compound, symmetry, case, method, remark, result, experimental value
MgAuAgIn, F-43m, on the lattice of MgIrAgIn, DFT-LDA, -, density of states within about 0.2 eV of the Fermi level 0.214 states/eV per atom; mean Fermi velocity 13.57 10⁵ m/s, -
CsAuF6, R-3m, +1% biaxial strain in the (0001) plane, r²SCAN, without LO-TO splitting, highest zone-center phonon 625 cm⁻¹, "unstrained CsAuF6 (R-3): highest zone-centre phonon = 640 cm⁻¹ (powder, infrared absorption)"
Hf2ZnGa, No. 123, -, PET-MAD-S 1.6 (machine-learned potential), -, volume 18 Å³ per atom, -
Zr2CO, No. 123, -, MACE-MPA-0 (machine-learned potential), doubtful: the cell and its end members may not have kept one structure, energy of mixing from ZrC and ZrO in the Fm-3m structure -150.1 meV/atom, -
Y2Sc2AlN5, No. 71, -, DFT-LDA, doubtful: it includes the strain energy of another functional's geometry, formation energy -2.0 eV per atom, -
CoNi3Cu2, P3m1, -, r²SCAN, -, formation energy 0.0 eV per atom, -
K5ClI4, Immm, -, mBJ, -, theoretical smallest direct gap 6.021 eV, -
PdPt2Pb2, No. 166, -, r²SCAN, -, formation energy -0.2 eV per atom, -
L12 TiZn3, No. 221, -, DFT-LDA, -, volume 14 Å³ per atom, volume = 15.20 Å³/atom (diffraction)
Ti2MoWGe4Si4, No. 21, -, PET-MAD-S 1.6 (machine-learned potential), -, shear modulus (Hill average) 116.2 GPa; Young's modulus (Hill average) 279.2 GPa; highest zone-centre vibration of the computed cell 380.5 cm⁻¹; energy of mixing from TiWGe2Si2 and TiMoGe2Si2 in the F222 structure -0.632 meV/atom; Poisson's ratio (Hill average) 0.201; longitudinal speed of sound in a polycrystal 6.433 km/s, -
HfZr2Ru3Fe3Si3, Imm2, -, MACE-MPA-0 (machine-learned potential), -, volume 14 Å³ per atom, -
Mn2N, P63/mmc, at 6 GPa, PET-OMat-S (machine-learned potential), without LO-TO splitting, highest zone-center phonon 578 cm⁻¹, -
Ge5S2Se2Te, No. 160, -, PET-MAD-S 1.6 (machine-learned potential), -, formation energy -0.1 eV per atom, -
MgZn5, No. 155, -, HISS, -, theoretical band gap 0.0 eV, "MgZn5 (phase not stated): band gap = 0 eV (metallic, no gap)"
AlN, R3m, -, HSE, -, theoretical smallest direct gap 5.577 eV, "AlN (F-43m): smallest direct gap = 5.93 eV (film, spectroscopic ellipsometry)"
InAlPAs, No. 156, under an applied pressure of 1 GPa, GFN1-xTB (tight binding), -, volume 23 Å³ per atom, -